Computed values

TM gives chalcopyrite ZnGeAs2 [I-42d] (+2.4% uniaxial strain along [100], other dimensions held) a calculated E_gap of 0.3 eV. Measurements on unstrained ZnGeAs2 (I-42d) find a band gap of 1.15 eV. SOGGA11 gives Ca4GeMg4Si3 [I4mm] a calculated minimum direct band gap of 0.392 eV. DFT-r2SCAN predicts that Co2O4PdSi [Fmm2] (+3% equibiaxial strain in (001), other strain components zero) has a largest local magnetic moment (spin contribution) of 2.563 μ_B, an energy relative to the unstrained structure of 18.78 meV per atom and a mean biaxial stress (tension positive) of 8.404 GPa. DFT (LDA) predicts that Sn2STe [R-3m] has a formation energy of -0.4 eV/atom. DFT (LDA) gives IrMoTaTi [F-43m] a density of states within about 0.2 eV of the Fermi energy of 0.331 states/eV per atom and an average vF of 3.894 10⁵ m/s. DFT (LDA) gives Ni3CuAl2 [P3m1] (+2.4% biaxial strain in the (11-20) plane, other dimensions held) a density of states within about 0.2 eV of the Fermi energy of 0.722 states/eV per atom, an energy relative to the unstrained structure of 16.50 meV per atom and a mean biaxial stress (tension positive) of 9.008 GPa. PET-OMat-S (machine-learned potential) predicts that GaHf4MgN2 [P-6m2] (remark: without LO-TO splitting) has a highest-frequency Γ mode without LO–TO splitting of 524 cm⁻¹. DFT-r2SCAN predicts that NiAs-type IrSn has an atomic volume of 19 Å^3/atom. In experiments on it, the volume is 19.05 Å³/atom (diffraction).